Calculated properties

optB88-vdW run on niobium [Im-3m, no. 229], (1 1 1) surface plane, 3.8 Å film finished: vacuum work function = 4.1 eV [experiment: work function = 4.37 eV (single crystal, (111) face, recommended from several methods)]
PBE+D3(BJ) run on Bi1 Sb1 Te3 [R3m, no. 160], sheet, 3 layers finished: energy of cleavage = 0.5 J/m²
r2SCAN meta-GGA run on Hf3Zr3Pd2Si8 [Pm], Al substituting for Si (site 3 of 8), 12.5% Al finished: DOS within ~0.4 eV of E_F = 0.362 states/eV per atom
GGA-PBEsol run on gallium phosphate [I-4, no. 82] finished: average volume per atom = 15 Å^3/atom [experiment: GaPO4 (P3121): volume = 12.74 Å³/atom (293 K, diffraction)]
GGA-PBE run on rock-salt zinc oxide, (1 1 0) surface plane, 6.1 Å film finished: average nearest-neighbor distance = 2.020 Å, film thickness t from the outermost nuclear positions = 4.492 Å, separation of the closest pair of atoms = 2.017 Å
GGA-PBE run on Ge8 Li3 N12 Na1 [Cm, no. 8] finished: enthalpy of formation = -0.3 eV per atom
CHGNet 0.3.0 (machine-learned potential) run on HfSSe, sheet finished: average two-dimensional elastic modulus E_2D = 24.10 N/m
GGA-PBE run on Ir1 O4 Ti1 [Pmmm, no. 47], P_O defect (next to 1 Ir and 2 Ti), 1 in 16 finished: a-axis length = 3.131 Å, b = 6.430 Å, unit-cell edge length c = 6.846 Å, average distance from the dopant site to its 3 nearest neighbors = 2.247 Å, volume change per atom = 5.752 %
HSE06@PBE run on rock-salt CaSe [Fm-3m] finished: calculated E_g = 3.1 eV [experiment: band gap = 3.85 eV]
GGA-PBEsol run on Be1 Cd1 S4 Zn2 [P3m1, no. 156], neutral Zn_Cd defect, 32-atom cell, from the pure elements finished: defect formation enthalpy ΔH_f = -0.6 eV
r2SCAN meta-GGA run on cubic Laves phase HfFe2, neutral Fe_Hf defect, 24-atom cell finished: DOS within ~0.4 eV of E_F = 0.465 states/eV per atom, spin polarisation near the Fermi level = -4.84 %, cell spin magnetic moment = 33.71 μB, maximum local spin moment = 3.127 μB
GGA-PBEsol run on lanthanum oxyiodide [P4/nmm, no. 129] finished: a-axis length = 4.112 Å, unit-cell edge length c = 9.197 Å [experiment: a = 4.144, c = 9.126 Å (PbFCl type)]
rev-vdW-DF2 run on As1 Mg1 Na1 [P4/nmm, no. 129], (0 0 1) surface plane, 14.2 Å film finished: calculated minimum direct band gap = 0.969 eV
rigid-ion Morse (force field) run on ilmenite-type zinc metastannate [R-3, no. 148] finished: elastic tensor component C44 = 40.40 GPa
DFT-LDA run on molybdenum disulfide, Cl_S defect in a sheet, 12.5% Cl (remark: doubtful) finished: cell spin magnetic moment = 0.440 μB, maximum local spin moment = 0.098 μB
GGA-PBEsol run on MoPt2Si3 [Pmc21], Ge substituting for Si (next to 2 Mo, 4 Pt and 2 Si), 1 in 12 finished: a-axis length = 3.486 Å, b = 9.181 Å, unit-cell edge length c = 5.490 Å, average distance from the dopant site to its 8 nearest neighbors = 2.610 Å, volume change per atom = 0.717 %
r2SCAN meta-GGA run on Cu3 Sn1 [P63/mmc, no. 194], (0001) surface plane, 4.2 Å film finished: DOS within ~0.2 eV of E_F = 0.471 states/eV per atom
GGA-PBEsol run on N8 Nb5 Ta3 [Pm, no. 6], Zr_Nb defect (site 1 of 5), 1 in 10 finished: energy of substitution = -1.1 eV
GGA-PBE run on Ge1 N8 Sn5 [Pm, no. 6] (remark: doubtful: it includes the strain energy of another functional's geometry) finished: formation energy referenced to the P63/m phases of Sn3N4 and Ge3N4 = 24.70 meV atom⁻¹
GGA-PBE run on Al1 Ga1 Ir1 Ru1 [P4mm, no. 99], (1 1 0) surface plane, 6.3 Å film finished: vacuum work function = 4.9 eV
GGA-PBE run on Ge1 Hf2 [I4/mcm, no. 140], neutral Vac_Hf defect, 24-atom cell, Hf-rich (remark: doubtful: it includes the strain energy of another functional's geometry) finished: defect formation enthalpy ΔH_f = 3.9 eV
GGA-PBEsol run on O8 Pb6 Si1 [P63mc, no. 186], neutral Cu_i defect, 30-atom cell finished: maximum atomic displacement in the host lattice = 0.535 Å
PBEsol+D3(BJ) run on Al2 In1 N1 P2 [P3m1, no. 156], (11-20) surface plane, 3.7 Å film finished: calculated E_g = 2.1 eV
GGA-PBEsol run on As1 Ga2 P1 [P3m1, no. 156], neutral Vac_Ga defect (site 5 of 6), 36-atom cell finished: mean radial displacement of the defect's first coordination shell (positive outward) = -0.172 Å, maximum atomic displacement in the host lattice = 0.243 Å
DFT-LDA run on Cu7 In1 O4 [C2/m, no. 12] finished: calculated largest E_g near the Fermi energy = 0.382 eV, calculated E_gap (HOMO-LUMO) = 0.382 eV
GGA-PBEsol run on BAlP2 [R3m], (11-20) surface, 8.8 Å film finished: average nearest-neighbor distance = 2.044 Å, film thickness t from the outermost nuclear positions = 7.905 Å, separation of the closest pair of atoms = 1.933 Å
GGA-PBEsol run on C1 N1 Ti1 V1 [R3m, no. 160], Fe_Ti defect, 1 in 7 finished: DOS within ~0.4 eV of E_F = 0.473 states/eV per atom, spin polarisation near the Fermi level = 1.57 %, maximum local spin moment = 1.942 μB
SCAN run on diamond cubic silicon, P_Si defect, 1 in 32 (remark: doubtful: it includes the strain energy of another functional's geometry) finished: energy of substitution = 0.3 eV
GGA-PBEsol run on Bi2 Pd3 S2 [R-3m, no. 166] finished: DOS within ~0.4 eV of E_F = 0.447 states/eV per atom
AM05 run on Ca1 Mg1 O8 Rh4 [F-43m, no. 216] (remark: doubtful: it includes the strain energy of another functional's geometry) finished: formation energy referenced to the Fd-3m phases of MgRh2O4 and CaRh2O4 = 14.29 meV atom⁻¹
GGA-PBEsol run on Ag1 Rb2 Sb1 [Cmcm, no. 63], Mg_Ag defect, 12.5% Mg finished: a-axis length = 10.92 Å, b = 8.485 Å, unit-cell edge length c = 6.385 Å, average distance from the dopant site to its 2 nearest neighbors = 2.751 Å, volume change per atom = 1.051 %
r2SCAN meta-GGA run on CaC2-II [C2/c], (010) surface, 8.2 Å film finished: surface energy γ = 1.0 J/m²